RPBE run on monoclinic CuGaSSe (Cc, No. 9), -2.4% (100) biaxial strain finished: theoretical E_g^dir = 0.529 eV; vs lab value: unstrained CuGaSSe (I-42d): band gap 2.08 eV (experimental value quoted from Samanta)
DFT-LDA run on orthorhombic ZrGeTe₄ (Cmc2₁, No. 36), under +0.75% shear between [100] and [001] finished: theoretical E_g^dir = 0.226 eV